Simulation summary

La2I3Cl3 (P-6, no. 174) was studied in DFT-HSE06, where its calculated Eg^dir equals 3.85 eV and its calculated Eg (with SOC) equals 3.55 eV.
Within PBEsol ΔSCF, scaled to measurement, Sr2MgGe2O7 (P-421m, no. 113) is found to have an estimated lowest 4f→5d absorption energy of Ce³⁺ of 3.57 eV.
Within DFT-r2SCAN, Ti16AlSi31 (C2) is found to have an atomic volume of 14.0 Å³/atom.
epsilon-Hf3N2 was studied in r2SCAN+rVV10, where its crystallographic density Dx equals 13.60 g/cm^3, its energy relative to the most stable decomposition products equals -28 meV per atom, its cohesive energy (E_coh) equals 7.61 eV atom⁻¹ and its electronic DOS g(EF) equals 0.25 per eV per atom.
the indium tantalum selenide InTa2Se4 (P63/mmc, no. 194) was studied in r2SCAN+rVV10, where its formation energy from the elements equals -0.82 eV atom⁻¹.
A (11-20)-oriented surface of YAu4Zn6 intermetallic (P-6m2, no. 187) was studied in DFT-r2SCAN, where its work function φ equals 4.32 eV.
the palladium aluminum tungsten oxide PdAl7W12O48 (P1, no. 1) was studied in DFT-r2SCAN (remark: the magnetic order is undecided), where its total magnetic moment per atom equals 0.01 Bohr magnetons per atom.
Within DFT-r2SCAN, Sc31TiAg32 intermetallic (Im-3m, no. 229) is found to have a crystallographic density Dx of 6.39 g/cm^3, an energy relative to the most stable decomposition products of 9 meV per atom, a cohesive energy (E_coh) of 3.71 eV atom⁻¹ and an electronic DOS g(EF) of 0.71 per eV per atom.
Within r2SCAN+rVV10, the (010) surface of Zr2Se (Pnnm) is found to have a surface energy σ of 1.64 J/m2.
Within DFT-r2SCAN, a (114)-oriented surface of scandium gallium germanide Sc3Ga2Ge3 (Cmcm, no. 63) is found to have a surface energy σ of 0.95 J/m2.
Sc2Ge2O7 (Fd-3m) was studied in DFT-r2SCAN, where its crystallographic density Dx equals 5.19 g/cm^3, its energy relative to the most stable decomposition products equals -10 meV per atom and its cohesive energy (E_coh) equals 5.99 eV atom⁻¹.
the cesium magnesium telluride Cs2Mg2Te3 (C2/m, no. 12) was studied in DFT-HSE06, where its calculated Eg^dir equals 2.59 eV and its calculated Eg (with SOC) equals 2.43 eV.